According to PBE, substitutional Ag on the Au site in η-Sn4Au in Ccce, orthorhombic (16.7% Ag-doped) has a density of states N(E) averaged over approximately EF ± 0.4 eV of 0.437 states/eV per atom. According to r2SCAN, orthorhombic Nb3AsP2 in Imm2, orthorhombic has a density of states N(E) averaged over approximately EF ± 0.4 eV of 0.239 states/eV per atom. According to PBEsol, tetragonal cobalt nickel ruthenium silicide (Co2NiRuSi8) in I4/mmm, tetragonal has a density of states N(E) averaged over approximately EF ± 0.4 eV of 0.362 states/eV per atom and an E_mix (ref. CoNiSi4 and CoRuSi4, both P4/mmm) of 2.344 meV per atom. According to MS2, substitutional Sb on the Sn site in trigonal SnGe4C in P3m1, trigonal (substituted fraction x = 1/4) has a density of states N(E) averaged over approximately EF ± 0.4 eV of 0.186 states/eV per atom. According to PBE, a neutral P vacancy (next to 6 Ru and 3 Zr) in trigonal zirconium ruthenium phosphide (ZrRuP) in P31m, trigonal (cell size N_atoms = 27) has a density of states N(E) averaged over approximately EF ± 0.4 eV of 0.479 states/eV per atom. According to PBEsol, half-Heusler PtMnSb has a density of states N(E) averaged over approximately EF ± 0.4 eV of 0.292 states/eV per atom and a largest on-site spin moment of 3.795 μ_B. Measurements on it find an ordered moment of 4.02 μB (for Mn, the spin part alone, by x-ray magnetic circular dichroism). At the PBE level, substitutional Zn on the Si site in fluorite-type CoSi2 in Fm-3m, cubic (substituted fraction x = 1/16) shows a density of states N(E) averaged over approximately EF ± 0.4 eV of 0.423 states/eV per atom. According to AM05, tetragonal tungsten rhenium oxide (WReO6) in P4/mmm, tetragonal has a density of states N(E) averaged over approximately EF ± 0.4 eV of 0.169 states/eV per atom.